Simulation summary

| Compound | Space group | System | experimental value | Functional | Result |
|---|---|---|---|---|---|
| IrO2 | P42/mnm | at 6 GPa | IrO2 (P42/mnm) at ambient pressure: volume 10.68 Å³/atom (diffraction) | PBE | volume 11 Å³ per atom |
| rock-salt LaSe | - | +1.5% biaxial strain in the (001) plane, other dimensions held | - | PBE | density of states within about 0.2 eV of the Fermi level 0.640 states/eV per atom; mean Fermi velocity 6.512 10⁵ m/s; energy relative to the unstrained cell 7.072 meV/atom; mean in-plane stress, positive in tension 2.554 GPa |